Calculated properties

Ta3VS10 (tantalum vanadium sulfide) (Pm, monoclinic) by revPBE → V/N 23.9 Å³ per atom
PbSnSb2 (lead tin antimonide) (R3m, rhombohedral) by PBE+D3(BJ) → heat of formation 0.18 eV/atom
CuIn2SnO6 (copper indium tin oxide) (P-6m2, hexagonal), ε_biax = +1% in the (0001) plane by r2SCAN → (0001) out-of-plane strain -1.031 %
α-AlH3, uniaxially strained by -1% along [0001] by PBE → min. optical phonon freq. at Γ (imag. as negative) 310.3 cm⁻¹
HfTi3S8 (hafnium titanium sulfide) (Cm, monoclinic) by SevenNet-l3i5 (machine-learned potential) → heat of formation -1.22 eV/atom
AlNO4 (P3121), +1.5% shear strain between [0001] and [1-100] by r2SCAN → mean nearest-neighbour distance 1.437 Å, d_min(O–first shell) 1.366 Å, longest O bond length in the first coordination shell 1.375 Å
Sr2TiNbSe6 (strontium titanium niobium selenide) (P4/mmm, tetragonal) by SevenNet-0 (machine-learned potential) (remark: without LO-TO splitting) → ω_max(Γ) 192 cm⁻¹
Ba2FeTaO6 (P4/mmm) by PBE → net magnetization 0.37 Bohr magnetons per atom
C1 N1 Ti2 (Pmmm, orthorhombic), P4/mmm ordered phase by AM05 (remark: doubtful: it includes the strain energy of another functional's geometry) → energy per atom referenced to the Pmmm atomic arrangement -14.96 meV atom⁻¹
Ag2 Br1 Cl3 Na2 (Pmm2, orthorhombic), ε_biax = +0.8% in the (001) plane by PBE → a-axis length 4.099 Å, b-axis lattice constant 5.835 Å, lattice constant c 7.925 Å, calculated density 3.924 g/cc, mean nearest-neighbour distance 2.808 Å, d_min(Na–first shell) 2.781 Å
As1 Ga2 In1 P2 (Imm2, orthorhombic), uniaxially strained by -1.2% along [100] by PBE → V/N 23.6 Å³ per atom
Mg5CuO6 (magnesium copper oxide) (P2/m, monoclinic) by PBE → net magnetization 0.08 Bohr magnetons per atom
HgZnS2 (mercury zinc sulfide) (P3m1, trigonal), ε_biax = -0.5% in the (10-10) plane by Stillinger-Weber (force field) → V/N 22.2 Å³ per atom
Li2InFeSe4 (lithium indium iron selenide) (F222, orthorhombic) by PBE → net magnetization 0.00 Bohr magnetons per atom
Ti8Si5Ge3 (P2/m), +4.5% biaxial strain in the (001) plane by PBEsol → calculated band-gap energy 0.00 eV
SiGe (P3m1) by PBEsol → incompressibility 81 GPa
Nb2O5 (I4/mmm) by PBEsol → calculated density 3.367 g/cc, mean nearest-neighbour distance 1.904 Å, a-axis length 5.225 Å, mean distance between the niobium site and the 5 closest atoms 1.911 Å; vs lab value: Nb2O5 (phase not stated): density = 4.55 g/cm³
KLiTa2O6 (R3) by PBE → CBM effective mass 0.71 mₑ
WMo3Te8 (tungsten molybdenum telluride) (P-6m2, hexagonal), +3% uniaxial deformation along [1-100], cell otherwise fixed by r2SCAN+rVV10 → reciprocal of the direction-averaged inverse hole effective mass 1.304 mₑ
HfSc3N4 (hafnium scandium nitride) (Pm-3m, cubic), +3% uniaxial deformation along [001], cell otherwise fixed by MACE-MPA-0 (machine-learned potential) → strain energy 12.55 meV atom⁻¹, σ (uniaxial, tension positive) 11.05 GPa
LiCaHGeO4 (P21) by PBE+D3(BJ) (remark: doubtful: it includes the strain energy of another functional's geometry) → heat of formation -2.11 eV/atom
Ti2CoSi (F-43m), +2% biaxial strain in the (001) plane, other dimensions held by LDA → maximum spin magnetic moment on a single atom 1.246 μB, strain energy 12.16 meV atom⁻¹, average in-plane stress (σxx + σyy)/2 (tensile > 0) 7.305 GPa
NbSnO4 (niobium tin oxide) (Cmmm, orthorhombic), pressure: 3 GPa by AM05 → V/N 12.2 Å³ per atom
ZrTiO4 (I-4m2), -2% biaxial strain in the (001) plane by LDA → V/N 12.4 Å³ per atom
NbAs (niobium arsenide) (I41md, tetragonal), +3.6% uniaxial deformation along [001], cell otherwise fixed by PBEsol → strain energy 14.69 meV atom⁻¹, σ (uniaxial, tension positive) 7.651 GPa
HgZnSTe (P3m1) by Stillinger-Weber (force field) → V/N 26.0 Å³ per atom
S1 Se1 W1 (P-3m1, trigonal), P-3m1-ordered, unlike-pair fraction 15% by r2SCAN+rVV10 → calculated band-gap energy 0.94 eV; vs lab value: S1 Se1 W1 (P3m1): optical gap = 1.84 eV (film, 1 layer, photoluminescence band centre)
CdHgZn2S4 (cadmium mercury zinc sulfide) (P1, triclinic), P1-ordered, unlike-pair fraction 54% by PBEsol → calculated density 5.403 g/cc, mean nearest-neighbour distance 2.372 Å, a-axis length 6.843 Å, b-axis lattice constant 7.912 Å, lattice constant c 7.915 Å
NaBiTi2O6 (sodium bismuth titanium oxide) (P4mm, tetragonal), ε_biax = +0.5% in the (001) plane by r2SCAN (remark: doubtful) → reciprocal of the direction-averaged inverse hole effective mass 0.527 mₑ
In5ScN6 (indium scandium nitride) (R3, rhombohedral) by PBEsol → V/N 15.3 Å³ per atom
Al1 Ge2 Sb1 Se5 (P3m1, trigonal), ε_biax = -0.8% in the (0001) plane by rev-vdW-DF2 → (0001) out-of-plane strain 0.704 %
CdZnS2 (cadmium zinc sulfide) (P3m1, trigonal), ε_biax = +3% in the (0001) plane by PBEsol → calculated smallest direct gap 1.276 eV